## (11$\bar{2}$0)-oriented rhombohedral ordered Mg$_{0.2}$Zn$_{0.8}$S surface (#160), 5.8 Å film
HSEsol results
theoretical bandgap energy: 3.81 eV

## rhombohedral BiSbTe$_{3}$ (#160), two-dimensional structure, 2 layers
PBE+D3(BJ) results
theoretical bandgap energy: 0.45 eV

## tetragonal GaP$_{2}$Sc (#115)
DFT-HSE06 results
theoretical bandgap energy: 1.48 eV

## W2S3Se (Pmn21), sheet, 2 layers
PBE+D3(BJ) results
theoretical bandgap energy: 1.20 eV

## monoclinic ordered Sn$_{0.25}$Si$_{0.5}$Ge$_{0.25}$ (#8)
DFT-PBE results
theoretical bandgap energy: 0.00 eV

## BN (P-6m2), sheet, 2 layers
DFT-HSE06 results
theoretical bandgap energy: 5.74 eV
measured: BN (P-6m2): optical gap 6.15 eV (nanostructure, 1 layer, 4 K, deep-UV reflectance contrast)

## tetragonal GaNi$_{6}$Si (#123)
PW91 results
theoretical bandgap energy: 0.00 eV

## Ga3Al2InN6 (P31m)
HSE06@PBE results
theoretical bandgap energy: 3.35 eV